Calculated properties

LiHgB2Si2 (space group P-3m1), at 3 GPa / r²SCAN+D4 / density of states within about 0.2 eV of the Fermi energy 0.226 states/eV per atom
B-Nb₂O₅ (space group C2/c) / PBEsol / cell volume per atom 12 Å³/atom [expt.: volume 11.91 Å³/atom (diffraction)]
Ni₄SiGe₃ (space group Pm), [001] axis strained uniaxially by +1% / PET-OMat-S (machine-learned potential) / strain energy 0.428 meV atom⁻¹ / tension-positive uniaxial stress 1.004 GPa
Cu₂InGaO₄ (space group P-3m1) / LDA / cell volume per atom 12 Å³/atom